Simulation summary

HSE gives Heusler MnFe<sub>2</sub>Si ((110) in-plane biaxial strain of -1.6%) (remark: doubtful) a mean atomic volume of 12.6 Å³/atom. Experimentally, unstrained MnFe2Si (Fm-3m) has a volume of 10.92 Å³/atom (diffraction).

r²SCAN gives Mg<sub>4</sub>SnS<sub>5</sub> (Immm, #71) a m<sub>e</sub>* of 0.38 m_e.

GGA-PBEsol predicts that ordered Sr<sub>0.25</sub>Ba<sub>0.75</sub>S (Cmmm, #65) (remark: doubtful) has a m<sub>e</sub>* of 0.41 m_e.

PET-OMat-S (machine-learned potential) predicts that NiAlO<sub>3</sub> (R-3, #148) has a lowest optical phonon frequency at Γ (imaginary shown as negative) of 226.9 cm⁻¹.

GGA-PBEsol gives Sr<sub>4</sub>PtPd (C2/m, #12) a lowest optical phonon frequency at Γ (imaginary shown as negative) of 35.13 cm⁻¹.

r²SCAN+rVV10 predicts that NbW<sub>2</sub>Si<sub>6</sub> (C222, #21) has a DOS near E<sub>F</sub> (about ±0.2 eV) of 0.228 states/eV per atom.

r²SCAN predicts that B<sub>2</sub>NP (P-4m2, #115) ((001) in-plane biaxial strain of -1%) has a mean atomic volume of 8.6 Å³/atom.

HSE predicts that PdSb2 (Pnnm) (+2.4% uniaxial strain along [010]) has a DOS near E<sub>F</sub> (about ±0.2 eV) of 0.378 states/eV per atom, an E<sub>strained</sub> − E<sub>unstrained</sub> of 6.846 meV/atom and a uniaxial stress σ (positive in tension) of 3.498 GPa.

OFR2 gives MgCuP (F-43m) a harmonic average of the effective mass of holes over crystal directions of 0.252 m_e.

r²SCAN gives In<sub>7</sub>As<sub>2</sub>Sb<sub>5</sub> (R3m, #160) a formation enthalpy of -0.26 eV atom⁻¹.

vdW-DF-C09 predicts that BaMg<sub>2</sub>AgGe (I4mm, #107) (remark: doubtful: it includes the strain energy of another functional's geometry) has a formation enthalpy of -0.43 eV atom⁻¹.

AM05 gives AgFeSe<sub>2</sub> (I-42d, #122) (with the lattice vectors of AgFeS<sub>2</sub>) a calculated E<sub>g</sub> of 0.00 eV. Measurements on unstrained AgFeSe2 (chalcopyrite, I-42d) find a band gap of 0.23 eV.